Computed values

formula & symmetry & case & method & result & experiment \\
\hline
tetragonal RbTc$_{4}$O$_{8}$ & #87 & double counting: following, bands: r2scan, kelvin: 600 & r²SCAN+DMFT at 600 K, paramagnetic & band gap of the paramagnetic state from DMFT 0.0 eV; long-lived local magnetic moment (DMFT) 2.28 μ_B; instantaneous local moment (DFT+DMFT) 2.59 μ_B & - \\
tetragonal MnAl$_{2}$ & #139 & - & r²SCAN & net magnetic moment μ 0.00 μ_B/atom & - \\
monoclinic Sc$_{2}$SbTe$_{3}$ & #11 & - & r²SCAN+rVV10 & ΔE$_{f}$ -1.16 eV atom⁻¹ & - \\
LiGe & R-3m & - & r²SCAN & mean atomic volume 18.1 Å^3/atom & LiGe (I41/a): volume 17.23 Å³/atom (293 K, diffraction) \\
Y2CuFeO5 & P31m & - & r²SCAN+U & spin-spiral energy gain over the lowest collinear state 0.0 meV per magnetic atom; canting angle from collinear alignment of the spin spiral's closest spins that rotate relative to each other 0.00 °; spin-spiral rotation angle per unit length 0 ° per nm & - \\
monoclinic MoSbO$_{5}$ & #7 & - & r²SCAN+rVV10 & net magnetic moment μ 0.00 μ_B/atom & - \\
hexagonal Mo$_{6}$CrRe$_{2}$C$_{9}$ & #189 & - & r²SCAN & crystallographic density D$_{x}$ 10.20 g/cm^3; E$_{hull}$ (compound itself excluded from the hull) 25 meV/atom; cohesive energy E$_{c}$ 6.81 eV atom⁻¹; density of states at the Fermi level 0.17 per eV per atom & - \\
MoCoPd3P5 & P2 & - & r²SCAN+rVV10 & crystallographic density D$_{x}$ 7.01 g/cm^3; E$_{hull}$ (compound itself excluded from the hull) 95 meV/atom; cohesive energy E$_{c}$ 4.67 eV atom⁻¹; density of states at the Fermi level 0.33 per eV per atom & - \\
cubic Mn$_{4}$CoGa$_{3}$ & #229 & - & r²SCAN & ΔE$_{f}$ -0.23 eV atom⁻¹ & - \\
orthorhombic MnCrSiO$_{4}$ & #62 & - & r²SCAN+U & crystallographic density D$_{x}$ 4.15 g/cm^3 & - \\
hexagonal MnFeB & #186 & (11-20) slab, ISPIN = 1 & GGA-PBEsol & surface energy per unit area 3.58 J m⁻² & - \\
tetragonal NiInC & #139 & - & r²SCAN & mean atomic volume 16.2 Å^3/atom & - \\
monoclinic LaAlSiS$_{5}$ & #9 & - & r²SCAN+rVV10 & ΔE$_{f}$ -1.47 eV atom⁻¹ & - \\
tetragonal Mn$_{3}$Ru & #123 & - & r²SCAN & ΔE$_{f}$ -0.15 eV atom⁻¹ & - \\
cubic V$_{3}$O$_{4}$ & #227 & - & r²SCAN & crystallographic density D$_{x}$ 4.83 g/cm^3; E$_{hull}$ (compound itself excluded from the hull) 3 meV/atom; cohesive energy E$_{c}$ 6.18 eV atom⁻¹ & - \\
hexagonal KCuTe & #194 & - & optB86b-vdW & net magnetic moment μ 0.00 μ_B/atom & - \\